Calculated properties

DFT-r2SCAN run on tetragonal LaTaO4 (#88), at 20 GPa finished: volume = 12.3 Å³/atom; vs expt.: LaTaO4 (Cmc21) at ambient pressure: volume = 13.70 Å³/atom (diffraction)
PET-MAD-S 1.6+D3(BJ) (machine-learned potential) run on C18H10Br2N2O4 (P21/c), at 2 GPa finished: volume = 9.9 Å³/atom; vs expt.: C18H10Br2N2O4 (P21/c) at ambient pressure: volume = 11.87 Å³/atom (293 K, diffraction)
DFT-PBEsol run on TaPt6Pb (Amm2), -1% biaxial strain in the (100) plane finished: volume = 16.1 Å³/atom
MACE-MPA-0 (machine-learned potential) run on AcInOS2 (P4/nmm) finished: volume = 22.7 Å³/atom
DFT-PBEsol run on tetragonal SrMnBi2 (#119), at 6 GPa finished: volume = 25.1 Å³/atom; vs expt.: SrMnBi2 (I4/mmm) at ambient pressure: volume = 30.32 Å³/atom (diffraction)
DFT-HSE06 run on rhombohedral Ca4MgTe5 (#166), at 6 GPa finished: volume = 27.8 Å³/atom
MACE-MPA-0 (machine-learned potential) run on Nb3Ru6AlAg2 (Immm) finished: volume = 15.5 Å³/atom
vdW-DF2 run on Ge3PbC6 (R3m) finished: volume = 13.5 Å³/atom
DFT-PBEsol run on orthorhombic PdPb4 (#68) finished: volume = 26.8 Å³/atom
PET-MAD-S 1.6+D3(BJ) (machine-learned potential) run on rhombohedral C3H12GaN (#160), at 2 GPa finished: volume = 8.1 Å³/atom; vs expt.: C3H12GaN (R3m) at ambient pressure: volume = 9.78 Å³/atom (150 K, diffraction)
DFT-r2SCAN run on CsCl-type RhIn (#221), (110)-plane biaxial strain: -0.5% finished: volume = 16.5 Å³/atom; vs expt.: unstrained RhIn (Pm-3m): volume = 16.32 Å³/atom (diffraction)
DFT-r2SCAN run on rhombohedral CdHg3Zn3Te7 (#160) finished: volume = 32.4 Å³/atom
PET-OMat-S (machine-learned potential) run on monoclinic Ir2Tl5 (#15) finished: volume = 24.6 Å³/atom
MACE-MPA-0 (machine-learned potential) run on hexagonal CdAuP (#194) finished: volume = 20.5 Å³/atom
rev-vdW-DF2 run on trigonal SnZnSe2 (#156), at 6 GPa finished: volume = 24.2 Å³/atom
DFT-PBEsol run on rhombohedral Ca2CrRh3 (#166) finished: volume = 17.1 Å³/atom